Computed values

Q: What does B1WC give for an As_Se center (site 2 of 3) in trigonal In2SeS (space group #156) (1 out of 9) (remark: doubtful)?
A: The calculated widest gap near the Fermi level is 0.371 eV and the calculated gap between filled and empty levels is 0.371 eV.

Q: What does r2SCAN+D3(BJ) give for Cl substituting for O in SrRu2O6 (space group P-31m) (1 in 18)?
A: The calculated widest gap near the Fermi level is 0.272 eV.
As measured, undoped SrRu2O6 (P-31m) has a band gap of 0.4 eV (single crystal, 10 K, Ru L3 RIXS).

Task: estimate the DD-r2SCANH result for a Rh_Sn center (site 2 of 2) in rhombohedral SnS2 (space group #166) (1 out of 12).
Answer: calculated widest gap near the Fermi level 1.349 eV, calculated gap between filled and empty levels 0.596 eV, net spin moment of the cell 1 μB and largest spin moment on one atom 0.138 μB
In the lab, SnS2 (P-3m1) shows a band gap of 2.22 eV (single crystal, n-type, grown by chlorine vapor transport).

Task: estimate the rSCAN result for a Hf_La center in rhombohedral SnLa2MgO6 (space group #148) (1 out of 6).
Answer: calculated widest gap near the Fermi level 2.091 eV and calculated gap between filled and empty levels 0.540 eV

Task: estimate the r2SCANh result for an Al_Ga center (next to 1 Ga and 3 Se) in trigonal Ga3InSe2S2 (space group #164) (1 out of 18).
Answer: calculated widest gap near the Fermi level 2.029 eV and calculated gap between filled and empty levels 2.029 eV

Q: What does LDA give for a V_Ga (q = 0) center (site 1 of 4) in trigonal Ga4TeS3 (space group #156) (32-atom simulation cell) (remark: doubtful)?
A: The calculated widest gap near the Fermi level is 0.349 eV.

Q: What does HSE06 give for a V_Te (q = 0) center (site 1 of 2) in a sheet of AlCuTe2 (36-atom simulation cell)?
A: The calculated widest gap near the Fermi level is 1.828 eV and the calculated gap between filled and empty levels is 1.828 eV.

Task: estimate the HSE06 result for Cd3Zn4S3Te4 (space group R3m).
Answer: calculated widest gap near the Fermi level 0.783 eV and calculated gap between filled and empty levels 0.783 eV

Task: estimate the DD-r2SCANH result for a V_Rb (q = 0) center (site 2 of 2) in hexagonal MgRbCl3 (space group #194) (40-atom simulation cell).
Answer: calculated widest gap near the Fermi level 6.902 eV, net spin moment of the cell 1 μB and largest spin moment on one atom 0.274 μB

Q: What does HSE06 give for a N_P center (next to 4 Ga) in orthorhombic Ga3InP4 (space group #38) (1 out of 16)?
A: The calculated widest gap near the Fermi level is 0.992 eV and the calculated gap between filled and empty levels is 0.992 eV.

Q: What does HSE03 give for a V_F (q = 0) center (site 3 of 3) in monoclinic CrF5 (space group #15) (36-atom simulation cell) (remark: doubtful)?
A: The calculated widest gap near the Fermi level is 1.527 eV.

Task: estimate the HSE06 result for O substituting for F (site 1 of 3) in CuZnF5 (space group C2/c) (1 in 20) (remark: not the ground state; doubtful: the result may have an error that comes from the set-up or the analysis).
Answer: calculated widest gap near the Fermi level 2.257 eV

Task: estimate the DD-RSH-CAM result for a Pb_Lu center in rhombohedral LuLiC2O6 (space group #148) (1 out of 4).
Answer: calculated widest gap near the Fermi level 4.966 eV, calculated gap between filled and empty levels 2.844 eV, net spin moment of the cell 1 μB and largest spin moment on one atom 0.352 μB

Task: estimate the r2SCAN+rVV10 result for MnCl2Br2 (space group P-1).
Answer: calculated widest gap near the Fermi level 0.441 eV and calculated gap between filled and empty levels 0.441 eV

Task: estimate the PBEsol+D3(BJ) result for monoclinic Zn12Hg3S3As2Se10 (space group #8) (far configuration).
Answer: calculated widest gap near the Fermi level 0.604 eV and calculated gap between filled and empty levels 0.000 eV

Task: estimate the HSE06 result for a Ge_N center in rhombohedral Lu2C3N6 (space group #155) (1 out of 18).
Answer: calculated widest gap near the Fermi level 1.409 eV, calculated gap between filled and empty levels 0.965 eV, net spin moment of the cell 1 μB and largest spin moment on one atom 0.110 μB

Q: What does HSE06 give for Ba4SbTe2Br (space group I4/mmm)?
A: The calculated widest gap near the Fermi level is 1.267 eV and the calculated gap between filled and empty levels is 1.267 eV.

Task: estimate the GW (G0W0@r2SCAN) result for rhombohedral FeLa2LiO6 (space group #148) (remark: not the ground state).
Answer: calculated widest gap near the Fermi level 2.483 eV and calculated gap between filled and empty levels 2.483 eV

Task: estimate the HSE06 result for an In_Ga (q = 0) center (site 2 of 2) in monoclinic AlGa4InSb6 (space group #3) (24-atom simulation cell).
Answer: calculated widest gap near the Fermi level 0.826 eV and calculated gap between filled and empty levels 0.826 eV

Q: What does HSE06 give for a neutral O vacancy (site 1 of 4) in MgO8Cl2 (space group P21/c) (44-atom cell)?
A: The calculated widest gap near the Fermi level is 6.934 eV and the calculated gap between filled and empty levels is 6.934 eV.

Q: What does HSE06 give for a H_O center in lithium niobate-type TiMgO3 (1 out of 24)?
A: The calculated widest gap near the Fermi level is 2.960 eV, the calculated gap between filled and empty levels is 1.911 eV, the net spin moment of the cell is 1 μB and the largest spin moment on one atom is 0.689 μB.
When undoped TiMgO3 (R-3) is measured, the band gap is 3.7 eV (298 K).

Q: What does r2SCANh give for a Hg_Se (q = 0) center in tetragonal Hg4SSe2Te (space group #121) (32-atom simulation cell)?
A: The calculated widest gap near the Fermi level is 0.354 eV.

Task: estimate the r2SCAN+SOC result for tetragonal HgCd2MgSe4 (space group #121).
Answer: calculated widest gap near the Fermi level 1.029 eV and calculated gap between filled and empty levels 1.029 eV

Q: What does LDA give for rutile-type ZrO2 (space group #136)?
A: The calculated widest gap near the Fermi level is 3.392 eV and the calculated gap between filled and empty levels is 3.392 eV.
In experiments on ZrO2 (phase not stated), the band gap is 5.6 eV (nominal reported gap).

Q: What does r2SCAN+D3(BJ) give for Cl substituting for Se (site 4 of 4) in BeZn3Se4 (space group R3m) (1 in 16)?
A: The calculated widest gap near the Fermi level is 1.946 eV and the calculated gap between filled and empty levels is 0.000 eV.

Task: estimate the HSE06 result for Si substituting for Zn in ilmenite-type ZnTiO3 (space group R-3) (1 in 8).
Answer: calculated widest gap near the Fermi level 3.513 eV, calculated gap between filled and empty levels 0.280 eV, net spin moment of the cell 2 μB and largest spin moment on one atom 0.408 μB
As measured, undoped ZnTiO3 (R-3) has a band gap of 3.1 eV.

Q: What does DD-r2SCANH give for a La_Sr center in orthorhombic SrGeOSe2 (space group #19) (1 out of 8)?
A: The calculated widest gap near the Fermi level is 1.732 eV, the calculated gap between filled and empty levels is 1.730 eV, the net spin moment of the cell is 1 μB and the largest spin moment on one atom is 0.217 μB.
Experimentally, undoped SrGeOSe2 (orthorhombic, P212121) has a band gap of 3.16 eV.

Q: What does B3LYP give for monoclinic RuSr2NaO6 (space group #14) (remark: doubtful)?
A: The calculated widest gap near the Fermi level is 1.421 eV.

Q: What does LDA give for alpha-Ga2O3?
A: The calculated widest gap near the Fermi level is 2.805 eV and the calculated gap between filled and empty levels is 2.805 eV.
In experiments on it, the band gap is 5.1 eV (α, corundum).

Task: estimate the r2SCAN result for a Li_Al center in pseudobrookite-type TiAl2O5 (1 out of 12) (remark: doubtful: the moment doesn't fit the electron count, so bands are partly filled on this k-mesh).
Answer: calculated widest gap near the Fermi level 2.389 eV and calculated gap between filled and empty levels 0.000 eV

Task: estimate the r2SCAN result for a neutral O vacancy in LiScC2O6 (space group R-3) (30-atom cell).
Answer: calculated widest gap near the Fermi level 3.047 eV and calculated gap between filled and empty levels 3.047 eV

Q: What does HSE06 give for a Te_S center (next to 6 Pb) in rhombohedral Sn2Pb3S2Se3 (space group #160) (1 out of 8)?
A: The calculated widest gap near the Fermi level is 0.446 eV and the calculated gap between filled and empty levels is 0.446 eV.